Calculated properties

rhombohedral Mg3InAlS6 [No. 160] by rVV10 (remark: without LO-TO splitting) → highest Γ-point phonon frequency 420 cm-1
trigonal CsTiO6Cl [No. 149], +2.4% biaxial strain in the (0001) plane by r2SCAN+D3(BJ)-ATM (remark: without LO-TO splitting) → highest Γ-point phonon frequency 738 cm-1
tetragonal AgHg2GaS4 [No. 121], +2% biaxial strain in the (001) plane, other dimensions held by HISS+SOC (remark: without LO-TO splitting) → highest Γ-point phonon frequency 337 cm-1
gamma-TaNO, -1.2% biaxial strain in the (100) plane by PBEsol (remark: without LO-TO splitting) → highest Γ-point phonon frequency 953 cm-1; vs experiment: unstrained TaNO (P21/c): highest zone-centre phonon 835 cm⁻¹ (powder, Raman at ambient conditions)
monoclinic GdSbO4 [No. 13] by r²SCAN (remark: without LO-TO splitting) → highest Γ-point phonon frequency 736 cm-1
tetragonal Nb2Ti2GeSi [No. 99] by HSE06 (remark: without LO-TO splitting) → highest Γ-point phonon frequency 411 cm-1
tetragonal In5P4Sb [No. 119], -3% biaxial strain in the (001) plane by PBEsol (remark: without LO-TO splitting) → highest Γ-point phonon frequency 331 cm-1
hexagonal LaPdSi [No. 187] by vdW-DF-cx (remark: doubtful: it relaxed to a cell whose proportions differ from the given one's by over 8%; without LO-TO splitting) → highest Γ-point phonon frequency 288 cm-1
monoclinic BaRuCdH6 [No. 8] by r²SCAN (remark: without LO-TO splitting) → highest Γ-point phonon frequency 1917 cm-1
YTiZr [P3m1], on the lattice of YScZr by PBEsol (remark: without LO-TO splitting) → highest Γ-point phonon frequency 183 cm-1
tetragonal HfZrAu2 [No. 99] by r²SCAN (remark: without LO-TO splitting) → highest Γ-point phonon frequency 199 cm-1
double perovskite Ba2ScNbO6 [No. 225], at 8 GPa by r²SCAN (remark: without LO-TO splitting) → highest Γ-point phonon frequency 846 cm-1